Within DFT-PBE, SrZrO₃ (P4mm) is found to have a volume of 14.8 Å³ per atom. Measurements on SrZrO3 (Pnma) find a volume of 13.79 Å³/atom (diffraction).

MoP (P6₃/mmc) was studied in DFT-r2SCAN, where its lowest optical phonon at the zone centre (negative if imaginary) equals 171.0 cm⁻¹.

A 2D slab of ZrSn₃S₈ (uniaxial strain of +1.5% in the sheet plane, transverse to the shortest primitive vector) was studied in DFT (LDA), where its electron affinity equals 6.24 eV.

CdZnGe₂O₆ (R3) was studied in DFT-PBEsol, where its shear modulus (Hill average) equals 51.55 GPa, its Young's modulus (Hill average) equals 139.3 GPa, its elastic constant C11 equals 322.3 GPa, its elastic constant C12 equals 146.5 GPa and its elastic constant C13 equals 82.38 GPa.

Rh₃Co₃Al₂ (P6̄m2) was studied in SevenNet-l3i5 (machine-learned potential) (remark: without LO-TO splitting), where its top optical phonon equals 310 cm⁻¹.

HfZrO4 (P-4m2) (on the lattice of HfTiO4) was studied in DFT-PBEsol, where its mean distance to the nearest neighbour equals 2.052 Å and its mean distance from the Zr site to its 4 nearest neighbours equals 2.053 Å.

InGaCuO4 (R3m) (+2% uniaxial strain along [0001]) was studied in DFT-PBEsol, where its volume equals 11.6 Å³ per atom.

Within PBE+D3(BJ), WTiS2Se2 (P-6m2) is found to have a volume of 19.1 Å³ per atom.

Within DFT-r2SCAN, TiTaRuCo (P4mm) is found to have a net moment of 0.45 μB per atom.

Ga4SeS3 (Pm) was studied in DFT-PBEsol, where its hole mass (harmonic mean over directions) equals 0.541 m_e, its shear modulus (Hill average) equals 12.36 GPa, its Young's modulus (Hill average) equals 31.33 GPa, its Poisson's ratio (Hill average) equals 0.267 and its longitudinal speed of sound in a polycrystal equals 3.068 km/s.

Within DFT-PBE, W₅Ge₃ (P6₃/mcm) is found to have a density of states within about 0.4 eV of the Fermi level of 0.718 states/eV per atom.

PdPtSi2 (P21/m) (-1.5% uniaxial strain along [010], other dimensions held) was studied in PET-OMat-S (machine-learned potential), where its energy relative to the unstrained cell equals 2.311 meV/atom and its uniaxial stress, positive in tension equals -3.261 GPa.